First-principles data

1. tungsten sulfide selenide (No. 160): r²SCAN+D4, harmonic lowest Γ-point optical phonon frequency (r2SCAN, negative if imaginary) 205 1/cm, max. phonon frequency at q = 0 (r2SCAN, without NAC) 423 1/cm, min. cell-doubling phonon freq. (r2SCAN, imaginary as negative) 22 1/cm, most negative vibrational frequency with the r2SCAN meta-GGA (0 if all frequencies are real) 0 1/cm, highest r2SCAN phonon frequency 423 1/cm, phonon DOS centroid (r2SCAN) 236 1/cm [measured: WSeS (Janus 2H-type monolayer, P3m1): highest zone-centre phonon = 420 cm⁻¹ (monolayer, 298 K, Raman)]